First-principles data

Task: estimate the HSEsol result for Ti2Ag in I4/mmm.
Answer: formation energy -0.04 eV per atom
Experiment gives Ti2Ag (I4/mmm) a formation enthalpy of -6.901 kJ/mol (powder, direct synthesis calorimetry).